With GGA-PBEsol, we obtain for BST 50/50 in Pmm2 a volume of 12.2 Å³ per atom.

Calculations on YHfFe4 in F-43m with GGA-PBEsol yield a volume of 14.5 Å³ per atom.

Calculations on HfNb2N3 in P-3m1 with SevenNet-l3i5 (machine-learned potential) yield a volume of 11.2 Å³ per atom.

In the lab, Pt (Fm-3m) shows a volume of 15.09 Å³/atom (diffraction). Calculations on platinum in Fm-3m with PET-OMAD-S (machine-learned potential) yield a volume of 15.0 Å³ per atom.

With rVV10, we obtain for ordered InTe0.5Se0.5 in R3m a volume of 33.7 Å³ per atom.

Measurements on unstrained MoTe2 (P63/mmc) find a volume of 24.96 Å³/atom (diffraction). Calculations on molybdenum(IV) telluride in P2_1/m (ε_biax = -1.6% in the (001) plane) with PBE+D3(BJ) yield a volume of 24.0 Å³ per atom.

Calculations on HfZrS4 in Pc with GGA-PBE yield a volume of 20.6 Å³ per atom.

With Stillinger-Weber (force field), we obtain for Cd2SSe in P-4m2 a volume of 26.2 Å³ per atom.